Calculated properties

Compound, Symmetry, Case, Theory, Computed band gap [eV], measured
gold phosphide Au2P3, "C2/m, no. 12", -, PBE+D3, 0.00, -
hafnium cobalt nickel silicide Hf6CoNi3Si6, "Cm, no. 8", -, PBEsol, 0.00, -
rock-salt NaBr, "Fm-3m, no. 225", "(1 1 0) face, d_slab = 4.2 Å", r2SCAN, 4.65, bulk NaBr (Fm-3m): band gap = 7.1 eV
CoNiCu2, I-4m2, "(100) surface, 7.1 Å film", PBEsol, 0.00, -
tetragonal zircon BiVO4, -, "(1 1 0) face, d_slab = 5.2 Å", PBE+U, 3.22, -
Nb3W5Se8S8, "P1, no. 1", -, PBE+D3(BJ), 0.00, -
cubic CsPbCl3, "Pm-3m, no. 221", -, HSE06@PBE, 2.66, -
rock-salt CdO, -, "(1 1 0) face, d_slab = 6.7 Å", HSE06, 0.65, "bulk CdO (rocksalt, Fm-3m): band gap = 0.84 eV (300 K, indirect)"
lanthanum lutetium oxide LaLuO3, "P2_1/m, no. 11", "(0 0 1) face, d_slab = 13.3 Å", PBE+D4, 2.70, "LaLuO3 (Pnma): optical gap = 5.6 eV (at an unstated temperature, on a single crystal)"
Al4TeSeS2, -, 2D form, HSE06@PBE, 2.12, -
copper indium fluoride CuInF4, "C2/m, no. 12", "(1 0 0) face, d_slab = 10.3 Å", PBEsol, 0.00, -
wurtzite InN, -, "(10-10) face, d_slab = 6.1 Å", PBEsol, 0.62, "bulk InN (P63mc): band gap = 0.7 eV (300 K, direct)"
PtSSe, "P2_1/m, no. 11", "2D form, 3 monolayers", PBE+D3(BJ), 0.21, -
Sn4SSe2Te, "Pm, no. 6", -, HSE06@PBE, 0.85, -
gallium aluminum oxide GaAlO3, "R3c, no. 161", -, PBEsol, 3.88, "GaAlO3 (alloy, R-3c): band gap = 6.45 eV (film, XPS energy-loss onset)"
ZnGeN2, P21/c, "(010) surface, 9.6 Å film", LDA, 1.61, "bulk ZnGeN2 (Pna21): band gap = 3.2 eV (powder, diffuse reflectance at room temperature)"
Zn2SeS, P-4m2, -, WC, 1.51, -
cesium indium telluride CsInTe3, "P2_1/c, no. 14", "(0 1 0) face, d_slab = 19.9 Å", rSCAN, 1.38, -
barium lanthanum hafnium oxide BaLa2HfO6, -, "thin (001)-oriented layer, with a thickness of about 9 Å, orientation given in the ordered crystal's own axes", HSE06@PBE, 4.20, -
zinc-blende GaN, F-43m, -, GW (G0W0@PBE), 2.54, "band gap = 3.3 eV (zincblende, 0 K)"
Y2AlInN4, Pmm2, -, revPBE, 1.49, -
Fe-Pt-Ga compound FePtGa2, "P4/mmm, no. 123", -, PBEsol, 0.00, -
Cd3Zn3Se3Te2S, Cm, -, HSE06, 1.95, -
PdNiGeSi, "P2_1/m, no. 11", "(0 1 0) face, d_slab = 6.9 Å", r2SCAN, 0.00, -
β-Ge3N4, "P6_3/m, no. 176", "(0001) face, d_slab = 7.8 Å", HSE06@PBE, 1.85, -
NbWTeS3, -, 2D form, PW91, 0.00, -
ZnO, F-43m, "(110) surface, 11.3 Å film", PBEsol, 1.04, "bulk ZnO (zinc blende, F-43m): band gap = 3.27 eV"
zinc-blende GaP, F-43m, "(110) surface, 11.7 Å film", HSE06@PBE, 1.87, "bulk GaP (cubic, F-43m): band gap = 2.26 eV (300 K)"
ZrSiC2, R3m, -, PBEsol, 0.95, -
BiSbSe3, R3m, "sheet, 3 layers", HSE06, 0.55, -
CaSO4, "F-43m, no. 216", -, PBEsol, 5.18, -
TaNb3N4O4, "Cm, no. 8", -, PBEsol, 1.70, -